First-principles data

[BLYP] SiO2 [Fddd, orthorhombic], +0.5% (001) biaxial strain: electron effective mass = 0.66 electron masses; vs experimental value: SiO2 (amorphous): electron mass 0.5 m_e (film, tunnelling effective mass, thermally grown thin oxide, Fowler-Nordheim tunnelling)
[PBE+D3(BJ)] Al4C2Sn [R3m], at 2 GPa: change in volume = -2.106 %
[PET-OMAD-S+D3(BJ) (machine-learned potential)] ordered In0.5Ga0.5Sb [P3m1, trigonal]: volume = 30.4 Å³ per atom
[GGA-PBEsol] ordered Co2Si0.25Ge0.75 [P-6m2, hexagonal], under 2.5 GPa: density of states within about 0.4 eV of the Fermi level = 1.168 states/eV per atom
[GGA-PBE] NbS2, sheet, uniaxial strain of +3% in the sheet plane, transverse to the shortest primitive vector: density of states within about 0.2 eV of the Fermi level = 0.902 states/eV per atom, energy relative to the unstrained cell = 7.094 meV/atom, uniaxial stress, positive in tension = 2.564 N/m
[vdW-DF-C09] Fe2Co2N [P4/mmm], at 7.5 GPa: magnetic moment = 1.50 μB per atom
[PET-OMat-S (machine-learned potential)] Cu3Li3PAs [P3m1, trigonal], -1% [1-100] uniaxial strain: energy relative to the unstrained cell = -0.201 meV/atom, uniaxial stress, positive in tension = -1.445 GPa
[optB88-vdW] Zr2HfGeO8 [P-4m2, tetragonal]: computed smallest direct gap = 1.010 eV
[GGA-PBEsol] ZrNCl, sheet (remark: without LO-TO splitting): highest zone-center phonon = 648 cm⁻¹
[r2SCAN meta-GGA] Mg2HgCdSe4 [Pmm2, orthorhombic] (remark: doubtful: it includes the strain energy of another functional's geometry): formation energy = -0.97 eV per atom
[GGA-PBEsol] MoW2 [P-3m1, trigonal], +3% (0001) biaxial strain: density of states within about 0.2 eV of the Fermi level = 0.518 states/eV per atom, mean Fermi velocity = 7.293 10⁵ m/s, energy relative to the unstrained cell = 44.88 meV/atom, mean in-plane stress, positive in tension = 14.90 GPa
[r2SCAN meta-GGA] SnSi4CGe4 [R3m, rhombohedral]: density of states within about 0.2 eV of the Fermi level = 0.070 states/eV per atom
[GGA-PBE] CaPb3 [Pm-3m]: volume = 30.5 Å³ per atom; vs experimental value: volume 29.25 Å³/atom (diffraction)
[rVV10] MoWTe4 [C2/m], -1.5% uniaxial strain along [010]: volume = 26.4 Å³ per atom
[GGA-PBE] MnLi4Sb2 [I4/mcm, tetragonal]: volume = 19.9 Å³ per atom
[GGA-PBE] AlBiLuScO6 [R3, rhombohedral]: electron effective mass = 1.25 electron masses